Simulation summary

formula & space group & functional & enthalpy of formation [eV atom⁻¹] & experimental value \\
\hline
hexagonal Sc$_5$Pb$_3$ & P6$_3$/mcm & BLYP & -0.43 & formation enthalpy = -490 kJ/mol (give or take 0.03, by direct synthesis calorimetry) \\